DFT results

When TiRuAl2 (space group F-43m) (at 4 GPa) is calculated with r2SCAN, the V/N is 14.0 A^3/atom.

When HfZrO4 (space group #115) (at 2.5 gigapascals) is calculated with PET-MAD-S 1.6 (machine-learned potential), the V/N is 11.1 A^3/atom.

When AgZr (space group #164) is calculated with r2SCAN, the V/N is 20.3 A^3/atom. Measurements on AgZr (P4/nmm) find a volume of 19.85 Å³/atom (diffraction).

When Ti2Ru3Al (space group P4/mmm) (+3.6% biaxial strain in the (001) plane) is calculated with PBEsol, the V/N is 14.5 A^3/atom.

We ran vdW-DF-cx on Pd2B (space group #58) and found that its V/N is 12.6 A^3/atom. In experiments on it, the volume is 12.47 Å³/atom (diffraction).

We ran PBEsol on TaTiSi4 (space group Amm2) and found that its V/N is 14.2 A^3/atom.

We ran N12 on NbSnSe2 (space group #187) and found that its V/N is 22.7 A^3/atom.

We ran r²SCAN+rVV10 on La2AlTe (space group P4/mmm) and found that its V/N is 33.3 A^3/atom.

We ran SevenNet-l3i5 (machine-learned potential) on FePt (space group #70) and found that its V/N is 13.7 A^3/atom. Measurements on FePt (P4/mmm) find a volume of 13.80 Å³/atom (diffraction).

We ran TM on CdHg2Zn3S6 (space group #156) and found that its V/N is 22.3 A^3/atom.

When Ag2InSnSb2 (space group #8) is calculated with PBEsol, the V/N is 23.0 A^3/atom.

We ran HSE06+D3(BJ) on SbSCl (space group #156) and found that its V/N is 25.2 A^3/atom.